Computed values

According to LDA, GaAlS2 (space group P-6m2) has a static dielectric constant ε_0 of 8.6.
At the HSE06 level, AgGaSSe (space group I212121, #24) shows a calculated lowest direct bandgap of 1.874 eV. Experiment gives AgGaSSe (alloy, I-42d) a band gap of 2.33 eV (nanostructure, UV-vis absorption edge extrapolation).
According to PBEsol, As3B3GaSb (space group P3m1, #156) has a minimum optical phonon frequency ω_min at the Γ point (imaginary modes negative) of 60.29 cm-1.
According to PBEsol, lithium niobite (LiNbO2) (ε = +3% along [11-20], all other strain components zero) (remark: without LO-TO splitting) has a maximum zone-center phonon frequency (no LO-TO splitting) of 684 cm-1.
According to PBEsol, HfO3Zn (space group R3c, #161) has a formation energy from the elements of -2.65 eV atom⁻¹.
According to r²SCAN, K3SbSe3 (space group R3m, #160) has a calculated lowest direct bandgap of 2.308 eV.
At the r2SCAN+D3(BJ)-ATM level, CsLi2Mg2O4Rb (space group Cm, #8) shows a mean electronic dielectric constant ε_∞ of 3.078 and a directionally averaged long-wavelength refractive index of 1.754.
According to PET-MAD-S 1.6 (machine-learned potential), AgCuPbTe4Zn (space group I-4, #82) (remark: metallic, and in good metals electrons carry most of the heat; the lattice part leaves out scattering by electrons, so may be too high) has a minimum optical phonon frequency ω_min at the Γ point (imaginary modes negative) of 43.99 cm-1, a direction-averaged lattice contribution to the thermal conductivity at 300 K of 3.363 W m⁻¹ K⁻¹, a 300 K lattice thermal conductivity (LTC) transverse to the c axis of 3.457 W m⁻¹ K⁻¹, a phonon thermal conductivity along the c-axis at 300 K of 3.175 W m⁻¹ K⁻¹ and a Tr(κ_L)/3 at 300 K with zero isotopic mass variance of 3.385 W m⁻¹ K⁻¹.